DFT results

formula; space group; system; functional; volume [Å³/atom]; experiment
Ca2Si; Fm-3m; -; r²SCAN+D3(BJ); 30.1; -
ordered SnS1.25Se0.75; P3m1; -; MACE-MPA-0+D3(BJ) (machine-learned potential); 23.7; -
Ca2MgH4P2O10; P-1; +2% biaxial strain in the (001) plane; MACE-MPA-0 (machine-learned potential); 10.5; unstrained Ca2MgH4P2O10 (P-1): volume 9.77 Å³/atom (diffraction)
shandite-type Ni3Sn2S2; R-3m; pressure: 10 GPa; MACE-MPA-0 (machine-learned potential); 14.9; Ni3Sn2S2 (R-3m) at ambient pressure: volume 16.25 Å³/atom (diffraction)
NdNiAuSi3; P-6m2; -; GGA-PBE; 16.9; -
SiGe9; Imm2; -; PET-OMat-S (machine-learned potential); 23.5; -
TiRuO3; R3c; at 5 GPa; PET-OMat-S (machine-learned potential); 10.2; -
AsSbSeTe2; R3m; -; DFT-LDA; 27.4; -
half-Heusler ScAuSn; F-43m; -; PET-MAD-S 1.6 (machine-learned potential); 22.5; volume 22.04 Å³/atom (diffraction)
B1 zirconium mononitride; -; -; DFT-LDA; 11.6; volume 11.99 Å³/atom (diffraction)
titania (TiO2); P6222; -; PET-MAD-S 1.6 (machine-learned potential); 19.7; TiO2 (P42/mnm): volume 10.38 Å³/atom (diffraction)
Na2CuNbO4; P-6m2; -; GGA-PBEsol; 13.2; -
tetragonal Ruddlesden-Popper Sr3Hf2O7; I4/mmm; -0.8% equibiaxial strain in (001); GGA-PBE; 14.9; -
ZrTi2Si2Ge; Cmmm; pressure: 15 GPa; GGA-PBEsol; 14.3; -
WMo6C7; P-6m2; +0.8% equibiaxial strain in (11-20); GGA-PBEsol; 10.3; -
RuVNi2Si8; P4/mmm; -; GGA-PBE; 14.3; -
LuYCo4; F-43m; -1% [110] uniaxial strain; PET-OMat-S (machine-learned potential); 14.9; -
Sn3CGe2; I-4m2; +2.25% equibiaxial strain in (001); MACE-MPA-0 (machine-learned potential); 24.8; -
SbBN2; R3m; -; DFT-LDA; 10.5; -
cubic PZO; Pm-3m; -; SevenNet-l3i5 (machine-learned potential); 14.9; PbZrO3 (Pbam): volume 14.27 Å³/atom (100 K, diffraction)
ordered Sn0.5Ge0.5; R3m; -; GFN1-xTB (tight binding); 28.7; -
InGaNAs; R3m; +1% biaxial strain in the (11-20) plane; PET-OMat-S (machine-learned potential); 19.6; -
HfZr2TiN4; P2/m; +2.4% equibiaxial strain in (001); GGA-PBEsol; 11.4; -
BaFe2P2; I4/mmm; -; rev-vdW-DF2; 17.9; volume 18.35 Å³/atom (diffraction)